Al5N3O3 (Pmm2); LC-ωPBE; volume: 11.2 Å³/atom
In3B2As4Sb (R3m), on the lattice of Ga3B2As4Sb; PBEsol+D3(BJ)-ATM; mean density of states in a window of roughly ±0.2 eV centred on E_F: 0.188 states/eV per atom
zinc-blende indium phosphide; AFQMC; bulk modulus: 77 GPa; vs measured: bulk modulus 71.1 GPa (zincblende, single crystal, 300 K, from measured elastic constants, ultrasonic wave velocities)
Ba3Y4O9 (R-3, rhombohedral); r2SCAN meta-GGA; direction-averaged hole mass m_h (harmonic mean): 1.290 mₑ
In5AlP4Sb2 (P3m1, trigonal), +1.5% [1-100] uniaxial strain; GGA-PBEsol (remark: without LO-TO splitting); top zone-centre optical mode: 406 cm⁻¹
CdCuOS (P4/nmm, tetragonal), +1.5% biaxial (100) strain at constant perpendicular cell length; r2SCAN meta-GGA; lowest q = 0 optical phonon frequency ν_opt (minus sign if imaginary): 23.84 cm⁻¹
KCaBiI6 (P312, trigonal); r2SCAN meta-GGA; calculated bandgap energy: 3.20 eV
berndtite (tin disulfide) (P-3m1, trigonal), applied [0001]–[11-20] shear of +2.25%; rev-vdW-DF2 (remark: without LO-TO splitting); top zone-centre optical mode: 328 cm⁻¹; vs measured: unstrained SnS2 (P-3m1): highest zone-centre phonon 339 cm⁻¹ (single crystal, room-temperature far-infrared reflectivity)
Hf2V3Co (R-3m, rhombohedral), -1% [11-20] uniaxial strain; optPBE-vdW; volume: 15.6 Å³/atom
In2Al2PAs3 (P-4m2, tetragonal), -1% isotropic strain within the (110) plane; r2SCAN+D4; strain-induced change in total energy: 1.609 meV atom⁻¹; ⟨σ_∥⟩ (tension positive): -1.058 GPa
K4SiGeP4 (I222, orthorhombic), uniaxial ε_[001] = +2%, ε_⊥ = 0; r2SCAN meta-GGA; strain-induced change in total energy: 1.604 meV atom⁻¹; tension-positive uniaxial stress: 0.894 GPa
AsOF (R-3m, rhombohedral); HSE06 hybrid DFT; volume: 13.1 Å³/atom
Ga2TeS (P63mc, hexagonal); v2-sregTM; direction-averaged hole mass m_h (harmonic mean): 0.290 mₑ
Ba2NiGe (R3m, rhombohedral); PET-OMat-S (machine-learned potential); stiffness matrix element C11: 37.91 GPa; stiffness matrix element C12: 12.08 GPa; stiffness matrix element C13: -0.17 GPa; stiffness matrix element C33: -0.20 GPa; stiffness matrix element C44: -0.04 GPa
La2Cu2GeZn (P-6m2); HSE06 hybrid DFT; calculated bandgap energy: 0.00 eV
CuAgSn2N2O2 (Pm, monoclinic); MACE-MPA-0 (machine-learned potential); lowest q = 0 optical phonon frequency ν_opt (minus sign if imaginary): 45.82 cm⁻¹